formula; space group; case; theory; result; experiment
LiOsIF5; P4/n; -; DFT-r2SCAN; atomic volume 17.6 Å³/atom; -
Tl2Hg2CdTe4; C2/c; -; r²SCAN+rVV10; "crystal density 8.15 g cm⁻³; cohesive energy 2.26 eV per atom"; -
Hg2SnSe4; Pmn21; -; r²SCAN+rVV10; atomic volume 28.6 Å³/atom; Hg2SnSe4 (I-4): volume 27.55 Å³/atom (diffraction)
monoclinic N6 Ra1; C2/m; -; DFT-r2SCAN; formation energy from the elements -0.18 eV per atom; -
monoclinic Li3CoMnO5 (lithium cobalt manganese oxide); C2/m; -; r²SCAN+U; formation energy from the elements -1.98 eV per atom; -
HfFeSb; Pnma; -; DFT-PBE; "crystal density 10.95 g cm⁻³; E_hull (compound itself excluded from the hull) 50 meV atom⁻¹; cohesive energy 5.00 eV per atom; density of states at the Fermi energy 0.66 per eV per atom"; -
hexagonal Ti-Ni-Ga compound TiNiGa; P-62m; without spin polarization; DFT-r2SCAN; atomic volume 13.6 Å³/atom; TiNiGa (P-62m): volume 14.08 Å³/atom (diffraction)
monoclinic Ac2NiTcO6 (actinium nickel technetium oxide); P21/c; double counting: following, kelvin: 600; PBEsol+DMFT at 600 K; magnetic-ion share of the DOS at whichever edge of that gap has the smaller share 60 %; -